Formula; Symmetry; Functional; Cell volume per atom [Å3/atom]; measured
Ag2Cr2TiS6; P-31m, trigonal; DFT-r2SCAN; 18.4; -
Sr3Ga10TiO20; C2/m, monoclinic; DFT-r2SCAN; 12.9; -
Au4Si; I-42m, tetragonal; DFT-r2SCAN; 18.0; -
Ba2Ac2Fe4O11; Cmmm; r2SCAN+U; 13.4; -
MoNi12Sn3; P4/mmm; DFT-r2SCAN; 12.3; -
BaAu2GeS4; I222; r2SCAN+rVV10; 24.6; -
ErRuSi; Pnma, orthorhombic; DFT-r2SCAN; 17.4; -
Ga6GeTe10; C2; r2SCAN+rVV10; 31.2; -
Y2Au5F21; P2/c, monoclinic; DFT-r2SCAN; 15.2; volume = 15.16 Å³/atom (diffraction)
Cs2CaTa2O7; I4/mmm, tetragonal; DFT-r2SCAN; 16.0; -
TiV4W5; P4/mmm; DFT-r2SCAN; 14.7; -
La6ReO12; R-3, rhombohedral; DFT-r2SCAN; 16.0; -
6H-CaAlSi; -; DFT-r2SCAN; 22.3; -
CsCu(BF4)2; R-3, rhombohedral; DFT-r2SCAN; 14.8; -
Hf3CrAl3Ge2; P-62m, hexagonal; DFT-r2SCAN; 16.9; -
Sr2ScPuO6; P21/c, monoclinic; DFT-r2SCAN; 14.2; -
CsK2TcBr8; P2/m; r2SCAN+rVV10; 31.8; -
TiCoC; P-62m, hexagonal; DFT-r2SCAN; 9.6; -
Na2CaPd2O6; C2/m, monoclinic; DFT-r2SCAN; 12.6; -
TlThF5; P21/c, monoclinic; DFT-r2SCAN; 16.5; -
BaRhAgSb2; P4/nmm; r2SCAN+rVV10; 24.6; -
MgAg4Sb2; R-3m, rhombohedral; DFT-r2SCAN; 21.0; -
Cs2SBr4; I4/mmm, tetragonal; r2SCAN+rVV10; 40.6; -
BaPd2F8; C2/m, monoclinic; DFT-r2SCAN; 15.8; -